LDA run on Hf2S3Se (Cm), sheet, 1 layer finished: hole mass (harmonic mean over directions) = 0.201 m_e
PBEsol run on Sn₂AuCoHf₂ (R3m), neutral missing Hf atom (v_Hf) (10-fold site), supercell size: 24 atoms (remark: doubtful: the moment doesn't fit the electron count, so bands are partly filled on this k-mesh) finished: net spin moment of the cell = 1.257 μB, largest spin moment on one atom = 0.340 μB
PET-OMat-S+D3(BJ) (machine-learned potential) run on CaZnF4 (C2/c), neutral Zn vacancy, 24-atom cell, from the pure elements finished: formation energy = 8.50 eV
PBEsol run on NiPtFe (P3m1), (112̄0) surface, film 6.6 angstroms in thickness finished: density of states within about 0.2 eV of the Fermi level = 0.957 states/eV per atom, spin polarisation near the Fermi level = -47.58 %, largest spin moment on one atom = 3.016 μB
HSE06@PBE run on ordered In₀.₈Ga₀.₂P₀.₈As₀.₂ (Cm), (010) surface, film 6.2 angstroms in thickness finished: ionization energy = 5.57 eV
LDA run on HfSnGe₂ (R3m), (112̄0) surface, film 6.5 angstroms in thickness (remark: doubtful: the cells may differ in a second way, such as a distortion that only some of them made, so their differences needn't come from the stated change) finished: work function = 4.50 eV
MACE-MPA-0 (machine-learned potential) run on BC15, sheet, close pair finished: interaction energy of the pair (negative for attraction) = 0.828 eV
PBE+U run on Ni₂SiO₄ spinel finished: largest spin moment on one atom = 1.737 μB; vs lab value: Ni2SiO4 (Pnma): ordered moment = 2.03 μB (for Ni, 2 K, neutron powder diffraction)
PBE+D3 run on Cu2SnBi (P-6m2), (11-20) surface, 6.4 Å film (remark: doubtful: it includes the strain energy of another functional's geometry) finished: surface energy = 1.00 J/m²
WC run on In₄Au (Ccce), (110) surface, film 8.3 angstroms in thickness finished: work function = 4.00 eV
PBE run on PtYSb (F4̄3m) finished: volume = 24.2 Å³ per atom; vs lab value: volume = 23.05 Å³/atom (diffraction)
PBEsol run on SrLaPd4As4 (C2/m), (010) surface, 8.6 Å film finished: density of states within about 0.2 eV of the Fermi level = 0.453 states/eV per atom
r2SCAN run on PbSn₂Si (P2₁/m) finished: lattice constant a = 7.860 Å, lattice constant b = 4.473 Å, lattice constant c = 7.864 Å
LDA run on Cu₄PtY (F4̄3m), neutral missing Y atom (v_Y), supercell size: 24 atoms finished: mean outward shift of the defect site's first shell of neighbours = -0.046 Å, largest shift of a host atom = 0.074 Å
r2SCAN run on Al₄ZnMnTe₈ (P1), neutral Li at an interstitial site (Liᵢ), supercell size: 28 atoms finished: net spin moment of the cell = 9 μB, largest spin moment on one atom = 4.101 μB
PBEsol run on η-Pd₂Zr₄O finished: lattice constant a = 12.38 Å; vs lab value: a = 12.453 Å (diffraction)